We ran r²SCAN+rVV10 on Ge3SO6 (Cmcm) and found that its formation energy is -1.27 eV/atom.

When HfNiLi2S4 (P2/m) is calculated with DFT (PBEsol) (remark: without LO-TO splitting), the highest zone-center phonon frequency is 419 cm-1.

We ran SCAN on Mo4VSi10 (I4/mmm) (+1.6% uniaxial strain along [001]) and found that its theoretical band gap is 0.00 eV.

We ran SevenNet-l3i5 (machine-learned potential) on Hf2PbBaO6 (P4/mmm) and found that its lowest optical phonon at the zone centre (negative if imaginary) is -79.90 cm⁻¹.

When LiAsSe2 (C2/m) is calculated with PET-OMAD-S (machine-learned potential), the elastic Debye temperature is 223.8 K.

We ran GFN1-xTB (tight binding) on 2H-WS2 (-1.5% biaxial strain in the (0001) plane) and found that its hole mass (harmonic mean over directions) is 0.705 m_e, its energy relative to the unstrained cell is 5.915 meV/atom and its mean in-plane stress, positive in tension is -3.799 GPa. As measured, WS2 (single layer, P63/mmc) has a hole mass of 0.4 m_e (monolayer, film, 110 K, ARPES).

When SiC (R3m) is calculated with DFT (PBEsol), the density of states within about 0.2 eV of the Fermi level is 0.175 states/eV per atom.

When AlGa3N3As (P3m1) is calculated with DFT (PBE), the density is 5.178 g/cm³, the mean distance to the nearest neighbour is 2.010 Å, the lattice constant a is 3.381 Å, the lattice constant c is 11.44 Å and the mean distance from the As site to its 4 nearest neighbours is 2.386 Å.

When MoZrN2 (P4/mmm) is calculated with DFT-LDA, the density of states within about 0.2 eV of the Fermi level is 0.658 states/eV per atom and the mean Fermi velocity is 4.916 10⁵ m/s.

When ordered Ta0.25Nb0.75O2 (P2/m) is calculated with DFT (PBE) (remark: doubtful: it includes the strain energy of another functional's geometry), the formation energy is -2.66 eV/atom.

We ran DFT (PBE) on Zn2MgCdSe2Te2 (Cmm2) and found that its hole mass (harmonic mean over directions) is 0.233 m_e.

We ran r2SCAN meta-GGA on RbSnF3 (Pm-3m) and found that its volume is 20.6 Å³/atom. Experiment gives RbSnF3 (P21/c) a volume of 20.64 Å³/atom (296 K, diffraction).